When ordered Zr$_{0.75}$Ti$_{0.25}$Zn$_2$ [R3m, No. 160] (uniaxial [0001] strain of +0.75%) is calculated with DFT-PBEsol, the V/N is 15.7 Å³ per atom. When PtFeSr [Imma, No. 74] (uniaxial [100] strain of -2.4%) is calculated with DFT-PBEsol, the V/N is 18.4 Å³ per atom. We ran SevenNet-l3i5 (machine-learned potential) on beta-trisilicon tetranitride (P63/m symmetry prior to optimization) and found that its V/N is 10.6 Å³ per atom. Experimentally, Si3N4 (P63/m) has a volume of 10.40 Å³/atom (295 K, diffraction). When La$_3$Si$_2$N$_3$O$_4$ [Immm, No. 71] (+2.25% isotropic strain within the (001) plane) is calculated with vdW-DF-cx, the V/N is 12.0 Å³ per atom.